NbO4Sc [P-4m2, No. 115] / r2SCAN / V/N: 10.6 Å^3/atom
MoNbS8W2 [Pmm2, No. 25], (010) biaxial strain, ε_∥ = +2%, ε_⊥ = 0 / GFN1-xTB (tight binding) / density of states within about 0.4 eV of the Fermi energy: 0.311 states/eV per atom / ΔE vs. the undeformed cell: 8.496 meV per atom / avg. in-plane stress (+ = tension): 3.641 GPa
gamma-N4Si3 [Fd-3m, No. 227], at p = 6 GPa / PBEsol (remark: doubtful) / hole effective mass (harmonic mean over directions): 0.779 m_0
rock-salt AsSc [Fm-3m, No. 225], biaxially strained by -1% in the (001) plane / PBE / density of states within about 0.2 eV of the Fermi energy: 0.135 states/eV per atom / ΔE vs. the undeformed cell: 2.944 meV per atom / avg. in-plane stress (+ = tension): -2.277 GPa
GaN6Sc4Y [C2, No. 5], at the lattice parameters of YSc4InN6 / PBE / hole effective mass (harmonic mean over directions): 0.389 m_0
MoSe2, atomically thin sheet, in-plane strain: -1%, biaxial / PBEsol / ΔE vs. the undeformed cell: 3.161 meV per atom / average in-plane stress σ_2D (+ tensile, − compressive): -1.500 N/m
MoPt2-type Pt2V [Immm, No. 71], biaxially strained by +1.2% in the (100) plane / r2SCAN / V/N: 14.7 Å^3/atom; vs observed: unstrained Pt2V (Immm): volume 14.39 Å³/atom (diffraction)
Co6FePt [P4/mmm, No. 123], biaxially strained by -0.75% in the (110) plane / EAM (force field) / ΔE vs. the undeformed cell: 1.021 meV per atom / avg. in-plane stress (+ = tension): -1.904 GPa
BaO8P2Sr2 [R-3m, No. 166], biaxially strained by +1.5% in the (0001) plane / PBE / V/N: 14.2 Å^3/atom
ordered CdSe0.5Te0.5 [R3m, No. 160] / bond-order (force field) / bulk modulus: 44 GPa
C5GePb5Sn [Cm, No. 8], biaxially strained by +1% in the (001) plane / PET-OMAD-S (machine-learned potential) / V/N: 20.0 Å^3/atom
Au3BrCl2IRb [P4/mmm, No. 123] / PET-OMat-S (machine-learned potential) (remark: doubtful: it relaxed to a cell whose proportions differ from the given one's by over 8%) / C44: 0.68 GPa
CrF5In [Immm, No. 71] / PBEsol / unit-cell edge length b: 6.558 angstrom
CoNiSi4 [P4/mmm] / revTPSS (remark: doubtful: it includes the strain energy of another functional's geometry) / formation energy: -0.53 eV/atom
CdO2Pb, atomically thin sheet / MACE-MPA-0 (machine-learned potential) / lowest q = 0 optical phonon frequency ν_opt (minus sign if imaginary): 98.41 cm⁻¹
AsInTb [P-6m2, No. 187] / MACE-MPA-0 (machine-learned potential) / formation energy: -0.48 eV/atom